DFT results

1. orthorhombic RbNaP<sub>3</sub> (Fmmm): r2SCAN net moment 0.00 μB per atom
2. monoclinic TlC<sub>2</sub>O<sub>2</sub> (C2/m): r2SCAN calculated least direct gap 2.22 eV
3. BiBrF2 (Pmmn): vdW-DF-cx density 6.36 g/cm³
4. tetragonal Zr<sub>2</sub>PbH (I4/mcm): PBEsol energy of formation -0.43 eV per atom
5. WO2I2 (I4/mmm): optB86b-vdW volume 24.6 Å³ per atom
6. Tl2FeGaSe4 (I-42m): r2SCAN+rVV10 largest atomic moment 3.64 μB, magnetisation 0.00 T, lead of parallel spins over the best other order -46 meV per magnetic atom
7. rhombohedral Ti<sub>2</sub>NH (R-3m): anisotropic Eliashberg theory in PBEsol superconducting temperature by anisotropic Eliashberg theory 0.0 K
8. tetragonal TlAcTe<sub>2</sub> (I4<sub>1</sub>/amd): r2SCAN, of the electrons alone, at long wavelengths birefringence 0.198, refractive index 2.914
9. NaSnP (R3m): r2SCAN mean electron mass 0.30 electron masses
10. tetragonal Cu<sub>3</sub>SbTe<sub>4</sub> (I-42m): r2SCAN net moment 0.00 μB per atom
11. KAgMg2F6 (P4/mmm): r2SCAN net moment 0.00 μB per atom
12. α-PbO (P4/nmm): r2SCAN+rVV10 volume 19.8 Å³ per atom [expt.: volume = 19.84 Å³/atom (diffraction)]
13. rhombohedral YSn<sub>3</sub>As<sub>4</sub> (R-3m): r2SCAN volume 24.3 Å³ per atom
14. rhombohedral BiInSe<sub>3</sub> (R3m): r2SCAN+rVV10 net moment 0.00 μB per atom
15. Ta5SnAs4 (I41): r2SCAN+rVV10 density 12.24 g/cm³, energy above competing phases 147 meV/atom, cohesive energy 6.14 eV/atom, states at Fermi level 0.34 per eV per atom
16. tetragonal Cu<sub>3</sub>NbS<sub>4</sub> (I-42m): r2SCAN density 4.58 g/cm³, cohesive energy 4.40 eV/atom
17. rhombohedral KHTe (R3m): r2SCAN+rVV10 density 3.10 g/cm³, energy above competing phases 53 meV/atom, cohesive energy 2.55 eV/atom
18. rhombohedral Ti<sub>2</sub>Ru<sub>3</sub>Sb<sub>2</sub> (R3m): r2SCAN net moment 0.00 μB per atom
19. Li3NbO4 (C2/m): HSE06 calculated least direct gap 6.00 eV
20. Y2CH2 (P-3m1): PBEsol, at 300 K with vibrations volume at 300 K with vibrations by PBEsol 13.80 Å³ per atom [expt.: volume = 13.88 Å³/atom (diffraction)]
21. orthorhombic GeSi (Pmma), temperature: 300: Boltzmann equation in PET-MAD, on a structure that the potential relaxed and DFT didn't mean lattice thermal conductivity at 300 K by the Boltzmann equation in a learned potential 40.15 W/(m K), lattice thermal conductivity in its best direction at 300 K by the Boltzmann equation in a learned potential 47.12 W/(m K), lattice thermal conductivity in its worst direction at 300 K by the Boltzmann equation in a learned potential 28.13 W/(m K), ratio of the best direction's lattice thermal conductivity to the worst's at 300 K by the Boltzmann equation in a learned potential 1.67, mean lattice thermal conductivity with one isotope of each element at 300 K by the Boltzmann equation in a learned potential 44.68 W/(m K), mean width of the phonons, as a share of their frequency, at 300 K by the Boltzmann equation in a learned potential 0.4 %
22. LuCoNi3P2 (Pmn21): r2SCAN largest atomic moment 1.31 μB, magnetisation 0.00 T, size of the spin polarisation at Fermi level 0.0 %, lead of parallel spins over the best other order -55 meV per magnetic atom
23. Na13Sn3Te2 (I4/mmm): r2SCAN density 2.88 g/cm³, cohesive energy 2.07 eV/atom, states at Fermi level 0.247 per eV per atom
24. trigonal HfSeS (P3m1): r2SCAN+rVV10 net moment 0.00 μB per atom
25. orthorhombic Na<sub>4</sub>AsH (Cmc2<sub>1</sub>): r2SCAN energy of formation -0.43 eV per atom
26. Zr2(CN2)N2 (P-3m1): r2SCAN electronic permittivity 6.37
27. hexagonal Ti<sub>2</sub>Sn (P6<sub>3</sub>/mmc): r2SCAN+rVV10, for the best-conducting or the mean polarisation energy of the lowest plasmon for the best-conducting or the mean polarisation 17.23 eV
28. hexagonal Ti<sub>2</sub>GeN (P6<sub>3</sub>/mmc): r2SCAN net moment 0.00 μB per atom
29. tetragonal Ca<sub>4</sub>SbAsO (I4mm): r2SCAN electronic permittivity 7.22, lowest optical vibration at Γ 91 cm⁻¹, highest vibration at Γ, with the longitudinal shift 422 cm⁻¹, mean frequency of the polar vibrations 137 cm⁻¹
30. DyPd2In (Fm-3m): PBEsol, at 300 K with vibrations volume at 300 K with vibrations by PBEsol 18.91 Å³ per atom [expt.: volume = 18.97 Å³/atom (diffraction)]
31. HgCrF8 (R-3): r2SCAN+rVV10 net moment 0.00 μB per atom
32. monoclinic CsRbCu<sub>2</sub>Se<sub>2</sub> (P2<sub>1</sub>/m): the Bethe-Salpeter equation (on r2SCAN's bands) binding energy of the lowest singlet exciton by the Bethe-Salpeter equation 0.635 eV, height of the first bright exciton above the lowest singlet 0.000 meV, separation of the lowest singlet from the first that isn't dark 0.000 meV, total oscillator strength of the first bright exciton 2.52 per nm³, best-polarised oscillator strength of the first bright exciton 7.6 per nm³, height of the lowest singlet exciton above the lowest triplet 79.5 meV